{"compound": "Au4SnSiBi4", "space_group": "Pm", "method": "DFT (LDA)", "calculated band-gap energy [eV]": 0.00}
{"compound": "In5AgS8", "space_group": "P-42m", "observed": "In5AgS8 (alloy, Fd-3m): thermal conductivity 2.6 W/(m K) (300 K, absolute steady-state method)", "method": "DFT-r2SCAN", "minimum optical phonon frequency ω_min at the Γ point (imaginary modes negative) [cm^-1]": 38.84, "directionally averaged lattice thermal conductivity κ_L at 300 K [W/m-K]": 2.541, "phonon thermal conductivity perpendicular to the c-axis at 300 K [W/m-K]": 3.222, "c-axis lattice thermal conductivity at 300 K [W/m-K]": 1.180, "mean κ_lat of the monoisotopic crystal at T = 300 K [W/m-K]": 2.549}
{"compound": "Ti2Pt2GeSn", "space_group": "R3m", "method": "PET-OMAD-S (machine-learned potential)", "formation energy [eV/atom]": -0.86}
{"compound": "YGaO3", "space_group": "Pcca", "method": "MACE-MPA-0+D3(BJ) (machine-learned potential)", "minimum optical phonon frequency ω_min at the Γ point (imaginary modes negative) [cm^-1]": -47.18}
{"compound": "CuInSiS4", "space_group": "I-4", "system": "-0.5% biaxial strain in the (001) plane", "method": "DFT-r2SCAN", "total energy per atom referenced to zero strain [meV atom⁻¹]": 0.150, "average in-plane stress (tensile positive) [GPa]": -0.228}
{"compound": "CaLiSeCl", "space_group": "R3m", "method": "TASK", "remark": "doubtful", "orientationally averaged effective hole mass (harmonic average) [m0]": 2.993}
{"compound": "AuLaAs", "space_group": "P63/mmc", "method": "optPBE-vdW", "formation energy [eV/atom]": -0.97}
{"compound": "Zr4Sn3HfP2", "space_group": "Fmmm", "method": "DFT-r2SCAN", "minimum optical phonon frequency ω_min at the Γ point (imaginary modes negative) [cm^-1]": -158.7}